PBEsol run on Ru3Co in #25 finished: density of electronic states g(E) within roughly 0.2 eV on either side of the Fermi level = 1.026 states/eV per atom, Fermi-surface average of vF = 3.810 10⁵ m/s, spin polarization near EF = 2.87 %, maximum site-projected spin moment = 0.382 Bohr magnetons
PET-OMAD-S (machine-learned potential) run on YAl3O6 in #146, uniaxially strained by +2.4% along [0001] finished: E_strain = 4.895 meV per atom, uniaxial stress (+ tensile, − compressive) = 6.728 GPa
PBEsol run on HfTi3O8 in #12 finished: direction-averaged hole mass mh (harmonic mean) = 2.604 mₑ
PBE+D3(BJ) run on ZnZrO2Br2 in P4mm finished: ΔHf = -1.91 eV per atom
HSE06@PBE run on AlB5N5P in #38 finished: theoretical bandgap = 1.50 eV
PBE run on PdNiAg2 in #47 finished: average volume per atom = 15.4 Å³ per atom
PBE run on Lu2Ni3Si5 in #72 finished: maximum site-projected spin moment = 0.000 Bohr magnetons
MACE-MPA-0 (machine-learned potential) run on copper dioxide in #136 finished: average volume per atom = 9.7 Å³ per atom [lab value: CuO2 (Fmmm): volume = 18.93 Å³/atom (diffraction)]
rev-vdW-DF2 run on ScHO2 in #36, at 6 GPa (remark: doubtful) finished: electron effective mass = 1.66 mₑ
PBEsol run on GaAlAsP in Pmm2 finished: average volume per atom = 21.5 Å³ per atom
PBEsol run on Pb2Si3C3Sn2 in #160 finished: density ρ = 7.069 g/cc, mean nearest-neighbor separation = 2.271 Å, unit-cell parameter a = 3.232 Å, unit cell dimension c = 60.16 Å, mean first-shell distance at the Pb site = 3.116 Å
PBEsol run on TaW3C2 in #194, biaxially strained by -0.75% in the (10-10) plane finished: unit-cell parameter a = 3.015 Å, unit cell dimension c = 19.42 Å, density ρ = 16.55 g/cc, mean nearest-neighbor separation = 2.236 Å, shortest center-to-vertex distance in the C coordination polyhedron = 2.086 Å, largest C–ligand distance in the first coordination shell = 2.177 Å
r2SCAN+rVV10 run on ZnFeSe2 in P-4m2 (remark: not the ground state) finished: average volume per atom = 22.2 Å³ per atom
MACE-MPA-0 (machine-learned potential) run on Pb2Ge2SeTe3 in #47 finished: minimum optical phonon frequency ω_min at the Γ point (imaginary modes negative) = -132.1 cm^-1
PET-OMat-S (machine-learned potential) run on Ba2RuTaO6 in Fm-3m, +2% uniaxial strain along [001] finished: E_strain = 3.281 meV per atom, uniaxial stress (+ tensile, − compressive) = 3.762 GPa
PBE+U run on CaFe2F8 in #97 finished: magnetization M = 0.00 μ_B/atom
AM05 run on MgTa11Si8 in P4/m (remark: doubtful: it includes the strain energy of another functional's geometry) finished: ΔHf = -0.60 eV per atom
PBE+D3 run on wurtzite indium monophosphide in #186 finished: direction-averaged hole mass mh (harmonic mean) = 0.147 mₑ [lab value: InP (P63mc): hole mass = 0.25 m_e (nanostructure, in the basal plane, magneto-photoluminescence up to 29 T)]
PBE+D3(BJ) run on SnGe in #186 finished: average volume per atom = 29.4 Å³ per atom
PW91 run on germanium(IV) oxide in #92, at 6 GPa finished: theoretical smallest direct gap = 3.117 eV [lab value: GeO2 (rutile, P42/mnm) at ambient pressure: band gap = 4.68 eV (10 K, optical absorption)]
r2SCAN run on SnSiO4 in #166, at 2 GPa finished: average volume per atom = 21.9 Å³ per atom
PBEsol run on ThZr2O6 in #162 finished: bulk modulus K = 169 GPa
optB88-vdW run on TiPt3 in Pm-3m, on the lattice of TiCo3 finished: Fermi-surface average of vF = 3.524 10⁵ m/s
r2SCAN run on Ag3In3SnSb in #6, biaxially strained by -1.2% in the (010) plane finished: average volume per atom = 23.8 Å³ per atom
PBE0 run on InAlSb2 in #115, uniaxially strained by -0.5% along [100] finished: theoretical smallest direct gap = 1.930 eV
PBEsol run on SrCu2O3 in #65, biaxially strained by -1.2% in the (010) plane finished: density of electronic states g(E) within roughly 0.2 eV on either side of the Fermi level = 0.317 states/eV per atom, E_strain = 2.608 meV per atom, average in-plane stress (tensile positive) = -2.142 GPa
MACE-MPA-0+D3(BJ) (machine-learned potential) run on Al4SbP3 in P-43m, -1% uniaxial strain along [001] finished: E_strain = 0.448 meV per atom, uniaxial stress (+ tensile, − compressive) = -0.639 GPa
PBE run on CaTaNb2O6 in #38 finished: ΔHf = -2.28 eV per atom
PBE run on Pt3PdSi4 in #6 (remark: doubtful: it includes the strain energy of another functional's geometry) finished: ΔHf = -0.61 eV per atom
MACE-MPA-0 (machine-learned potential) run on Ga4PAs3 in Pc finished: ΔHf = -0.37 eV per atom
PBEsol run on ScYTi2O6 in #155, at 4.5 GPa finished: average volume per atom = 10.7 Å³ per atom
PBEsol run on PbSrTi2O6 in #225, uniaxially strained by +1% along [001] finished: average volume per atom = 12.0 Å³ per atom